Calculated properties

* Nb5CrMn4 in #123: r2SCAN meta-GGA formation energy 0.05 eV/atom
* Rh2InSn2 in #59: r2SCAN meta-GGA absorption of a small sphere in water (400 to 700 nm) 18 μm²/μm³, absorption of a small sphere in water (700 to 1350 nm) 5.6 μm²/μm³
* HfSe2S in #11: r2SCAN+rVV10 mean Bader charge (Hf) 2.12 e, mean Bader charge (Se) -0.47 e, mean Bader charge (S) -1.17 e
* ordered LiGaSe1.5S0.5 in #5: r2SCAN meta-GGA energy above hull 3 meV/atom, cohesive energy 3.51 eV/atom, density 3.90 g/cm³
* CaMg30VO32 in #123: r2SCAN+U field gradient Vzz (Ca) 0.098 ×10²¹ V/m², field gradient's asymmetry (Ca) 0.00, quadrupole coupling size (Ca) 0.096 MHz, highest NQR line (Ca) 0.021 MHz, field gradient Vzz (V) 0.60 ×10²¹ V/m², field gradient's asymmetry (V) 0.00
* Sc2ZrGa in #123: r2SCAN meta-GGA resistivity times mean free path along worst axis 15.4 ×10⁻¹⁶ Ω m², spin polarisation of current 9 %
* Mg2Au4Zn3 in #12: r2SCAN meta-GGA states at Fermi level with spin-orbit coupling 0.25 per eV per atom
* InTiS2 in #12: r2SCAN meta-GGA states at the Fermi level 0.51 per eV per atom
* ordered Hf0.5Zr0.5Nb2 in #216: r2SCAN meta-GGA wavelength (dip in reflectance) 700 nm, reflectance (dip in reflectance) 57 %
* C12H8AgN2O4 in #14: r2SCAN+rVV10 elastic constant (C44) 14.6 GPa, elastic constant (C55) 11.3 GPa, elastic constant (C66) 10.6 GPa, elastic constant (C15) 0.8 GPa, elastic constant (C25) -5.0 GPa, elastic constant (C35) -1.5 GPa
* Y6P2Se3S in C2/m: r2SCAN meta-GGA elastic constant (C46) -10.1 GPa
* IrGa in #12: r2SCAN meta-GGA formation energy -0.38 eV/atom; vs expt.: IrGa (Pm-3m): formation enthalpy -86.6 kJ/mol, or -0.4488 eV/atom (298 K, direct synthesis calorimetry)
* RbLiNpBr6 in #163: r2SCAN+U mean Bader charge (Rb) 0.88 e, mean Bader charge (Li) 0.92 e, mean Bader charge (Np) 2.19 e, mean Bader charge (Br) -0.67 e
* PbTe2 in #205: r2SCAN+rVV10 mean electron effective mass 0.48 m_e
* MnTaVO6 in #163: r2SCAN+U electrons per atom (filled shells, O 2p) 4.9, band centre from the valence band top (filled shells, O 2p) -3.47 eV
* Sr2MnPt4Sn3 in #115: r2SCAN meta-GGA quadrupole coupling size (Mn) 28.5 MHz, highest NQR line (Mn) 8.56 MHz
* K2Li2GeO4 in #2: r2SCAN meta-GGA electron mass (at 12° from [011]) 0.46 m_e, electron mass (at 10° from the normal to the bc plane) 0.49 m_e, electron mass (at 24° from the normal to the ac plane) 0.51 m_e
* Sr2CoPdN in P4/mmm: r2SCAN meta-GGA sunlight absorbed by an opaque piece 54 %, daylight through a 10 nm film 32 %, width of hyperbolic range 0.00 eV, mean interband ε2 from 800 to 2500 nm 18
* NaAgPdSe2 in Cmc21: r2SCAN meta-GGA formation energy -0.59 eV/atom
* ordered PdSe0.5S0.5 in #115: r2SCAN meta-GGA shear modulus 17.0 GPa, Young's modulus 48.3 GPa, Poisson ratio 0.42, density 6.62 g/cm³, hydrostatic bulk modulus 91.1 GPa, universal anisotropy index 4.8
* CsRb2CeCl6 in #14: r2SCAN+U mean Bader charge (Cs) 0.88 e, mean Bader charge (Rb) 0.88 e, mean Bader charge (Ce) 2.10 e, mean Bader charge (Cl) -0.79 e
* GdMnTeO6 in C2/c, 155Gd Mössbauer spectrum: r2SCAN meta-GGA isomer shift against a source in SmPd3 (Gd) 0.55 mm/s, quadrupole coupling (Gd) -5.27 mm/s, field gradient Vzz (Gd) -12.0 ×10²¹ V/m², field gradient's asymmetry (Gd) 0.26
* BaLa2ZnO5 in #140: r2SCAN meta-GGA formation energy -3.07 eV/atom
* Zn8Ga6Al in #148: r2SCAN meta-GGA mean Bader basin volume (Zn) 16.8 Å³, mean Bader basin volume (Ga) 17.6 Å³, mean Bader basin volume (Al) 12.2 Å³
* La2PtIn3 in #194: r2SCAN meta-GGA electrons per atom (filled shells, In 5s) 1.1, band centre from the Fermi level (filled shells, In 5s) -5.82 eV, electrons per atom (filled shells, In 5p) 2.1, band centre from the Fermi level (filled shells, In 5p) -2.74 eV
* Sr3IrGa in #59: r2SCAN meta-GGA colour CIELAB (L*) 71, colour CIELAB (a*) 4, colour CIELAB (b*) 1, colour CIELAB (C*) 5
* NaCaMgFeSi4O12 in #5: r2SCAN+U shifted to the HSE06 gap onset of direct absorption at 1 per μm 4.40 eV, calculated onset above band gap 0.12 eV, onset of direct absorption at 10 per μm 4.96 eV, direct absorption at 589 nm 0.00 per μm, efficiency of an ideal solar cell 0.5 μm thick by direct absorption 0.0 %
* BaSrIrO4 in #107: HSE06 hybrid DFT calculated gap of one spin 1.37 eV
* C6H5ClN6 in #7: r2SCAN+rVV10 shifted to the HSE06 gap onset of direct absorption at 1 per μm 4.38 eV, calculated onset above band gap 0.28 eV, onset of direct absorption at 10 per μm 4.41 eV, direct absorption at 589 nm 0.00 per μm, efficiency of an ideal solar cell 0.5 μm thick by direct absorption 0.0 %
* Dy2NiMnO6 in P21/c: HSE06 hybrid DFT (remark: 4f levels left out) calculated least direct gap 3.36 eV
* Y4Mg3In in #166: r2SCAN meta-GGA states at the Fermi level per eV per atom of its element (Y 4d) 1.49, states at the Fermi level per eV per atom of its element (In 5s) 0.005, states at the Fermi level per eV per atom of its element (In 5p) 0.30
* Zn4Ga4Sn in #12: r2SCAN meta-GGA resistivity times mean free path along worst axis 12.4 ×10⁻¹⁶ Ω m²